DFT results

hybrid DFT (HSE06) gives a neutral zinc monovacancy (VZn) (next to 4 Se) in MgSSe3Zn3 [P3m1] (pure-element reservoirs, 32-atom supercell) (remark: doubtful: it includes the strain energy of another functional's geometry) an E_f of 4.6 eV.
r2SCAN+SOC gives a neutral Ti vacancy in TiWSi [Pnma] (24-atom cell, from the pure elements) an E_f of 3.8 eV.
hybrid DFT (HSE06) predicts that a neutral sodium monovacancy (VNa) (site 2 of 2) in Cl6InNa3 [P-31c] (cell size N_atoms = 40) has a calculated largest eigenvalue gap in the neighborhood of the Fermi level of 5.139 eV, a calculated electronic gap between occupied and empty levels of 0.000 eV, a total spin magnetic moment of the cell of 1 μ_B and a maximum atom-resolved spin moment of 0.078 μ_B.
SevenNet-l3i5 (machine-learned potential) gives YB4 [P4/mbm] a volume of 10 Å3/atom. Measurements on YB4 (P4/mbm) find a volume of 10.16 Å³/atom (diffraction).
hybrid DFT (HSE06) gives the (10-10) Al3CuTi2 surface [P63/mmc] (13.3 Å thick film) a WF of 4.1 eV.
hybrid DFT (HSE06) gives NdRbS2 [R-3m] a net spin moment of 0.8 μB/atom.
hybrid DFT (HSE06) predicts that the (101) surface of K2SCl4Br2 [I4/m] (5.7 Å film) has a valence band maximum below the vacuum level of 6.9 eV.
hybrid DFT (HSE06) gives ClLuO4W [P-1] a calculated largest eigenvalue gap in the neighborhood of the Fermi level of 4.685 eV and a calculated electronic gap between occupied and empty levels of 4.685 eV.
PET-OMAD-S (machine-learned potential) predicts that a neutral tantalum monovacancy (VTa) (next to 2 Mo, 6 Ta and 6 W) in Mo2Ta5W5 [C2/m] (pure-element reservoirs, 36-atom supercell) has an E_f of 4.1 eV.
EAM (force field) gives Cu3Ni [Pm-3m] a volume of 12 Å3/atom.
optB88-vdW gives a neutral strontium monovacancy (VSr) (8-fold site) in Hf3O12Sr4Ti [P-1] (cell size N_atoms = 40) (remark: doubtful: the moment doesn't fit the electron count, so bands are partly filled on this k-mesh) a calculated largest eigenvalue gap in the neighborhood of the Fermi level of 2.654 eV and a calculated electronic gap between occupied and empty levels of 0.000 eV.
DFT (r2SCAN) gives InSnZn [F-43m] a volume of 24 Å3/atom.